{"compound": "S2 Sn1", "system": "2D sheet", "method": "WC", "calculated VBM–CBM gap [eV]": 0.76}
{"compound": "Ge3 Se3 Sn2 Te2", "space_group": "R3m", "method": "HSE06", "remark": "doubtful: the step to a band edge, which was taken from another method's bands, may not hold here", "calculated VBM–CBM gap [eV]": 0.29}
{"compound": "Br1 Cs1 Ge1 I2", "space_group": "Pmmm", "system": "-2% axial strain in the [100] direction", "method": "GLLB-SC", "calculated VBM–CBM gap [eV]": 2.63}
{"compound": "Pt4 S1 Se1 Te6", "space_group": "P3m1", "method": "r2SCAN+rVV10", "calculated VBM–CBM gap [eV]": 0.00}
{"compound": "Ca1 F6 Sn1", "space_group": "R-3", "method": "HSE06@PBE", "calculated VBM–CBM gap [eV]": 7.73}
{"compound": "cubic BAs", "space_group": "F-43m", "system": "under +1.12% shear between [001] and [110]", "method": "PBE0@PBE", "calculated VBM–CBM gap [eV]": 2.39, "experimental value": "unstrained BAs (zincblende, F-43m): band gap 1.82 eV"}
{"compound": "C1 N3 V1 W3", "space_group": "P3m1", "system": "fixed NbW3CN3 cell", "method": "GGA-PBE", "calculated VBM–CBM gap [eV]": 0.00}
{"compound": "collinsite (Ca2MgH4P2O10)", "system": "-1% (001) biaxial strain", "method": "GGA-PBEsol", "calculated VBM–CBM gap [eV]": 5.60}
{"compound": "Bi2Te3-type In2Te3", "space_group": "R-3m", "method": "r2SCAN+rVV10", "calculated VBM–CBM gap [eV]": 0.00, "experimental value": "In2Te3 (defect zincblende, F-43m): band gap 1.12 eV"}
{"compound": "Al2InN3", "space_group": "Cmc21", "system": "+3% biaxial strain in the (001) plane", "method": "HSE06@PBE", "calculated VBM–CBM gap [eV]": 2.88}
{"compound": "Hf1 Ir1 O8 Ru2", "space_group": "P2/m", "method": "LAK", "calculated VBM–CBM gap [eV]": 0.00}
{"compound": "C1 Cd1 F1 K1 O3", "space_group": "P-6m2", "method": "HSE06", "calculated VBM–CBM gap [eV]": 3.55, "experimental value": "optical gap 5.11 eV (powder, diffuse reflectance)"}
{"compound": "N4 Pb1 Si2", "space_group": "Pm", "method": "GFN1-xTB (tight binding)", "calculated VBM–CBM gap [eV]": 0.79}
{"compound": "C3 Hf1 Ta2", "space_group": "I4/mmm", "system": "fixed Ta2NbC3 cell", "method": "LDA", "calculated VBM–CBM gap [eV]": 0.00}
{"compound": "cubic ScN", "system": "(001) in-plane biaxial strain of +2.4%, no out-of-plane cell relaxation", "method": "LDA", "calculated VBM–CBM gap [eV]": 0.00, "experimental value": "unstrained ScN (Fm-3m): band gap 0.9 eV"}
{"compound": "Nb2 O6 Pb1 Sr1", "space_group": "P4/mmm", "system": "+1% axial strain in the [001] direction", "method": "GGA-PBE", "calculated VBM–CBM gap [eV]": 0.00}